r2SCAN meta-GGA predicts that Ba2Ag2NiO2S2 (space group I4/mmm, #139) has an atomic volume of 18.7 Å³ per atom.
r²SCAN+rVV10 gives (H3O)K3(HSO4)4 (space group P1, #1) an atomic volume of 11.8 Å³ per atom.
r²SCAN+U gives BaLuCuFeO5 (space group P4mm, #99) an atomic volume of 12.7 Å³ per atom. In experiments on it, the volume is 12.58 Å³/atom (diffraction).
r2SCAN meta-GGA gives CsNaV2O6 (space group P-1) an atomic volume of 17.4 Å³ per atom.
r2SCAN meta-GGA predicts that Nb7O8 (space group Cmmm, #65) has an atomic volume of 12.4 Å³ per atom.
r²SCAN+rVV10 gives CaEuS2 (space group R-3m, #166) an atomic volume of 23.9 Å³ per atom.
r2SCAN meta-GGA predicts that Rh3TlB (space group Pm-3m) has an atomic volume of 14.2 Å³ per atom.
r²SCAN+rVV10 gives Hg3AsSe4Br (space group P63mc, #186) an atomic volume of 27.4 Å³ per atom.
r2SCAN meta-GGA gives Li2GaAlO4 (space group C2221) an atomic volume of 10.8 Å³ per atom.
r²SCAN+rVV10 gives BiSn2Se2I3 (space group Cmc21, #36) an atomic volume of 33.6 Å³ per atom.
r2SCAN meta-GGA gives GdYGa2Al2 (space group P-6m2, #187) an atomic volume of 21.7 Å³ per atom.
r2SCAN meta-GGA gives NaBa2VO4(O2) (space group I4/mcm, #140) an atomic volume of 16.2 Å³ per atom.
r²SCAN+rVV10 predicts that LuPaSe4 (space group P2/c) has an atomic volume of 29.3 Å³ per atom.
r2SCAN meta-GGA predicts that zinc-blende GeSi (space group F-43m) has an atomic volume of 21.3 Å³ per atom.
DFT (PBE) predicts that sulvanite Cu3TaS4 has an atomic volume of 21.4 Å³ per atom.
r2SCAN meta-GGA predicts that ThCo5 (space group P6/mmm, #191) has an atomic volume of 14.1 Å³ per atom. When it is measured, the volume is 14.43 Å³/atom (diffraction).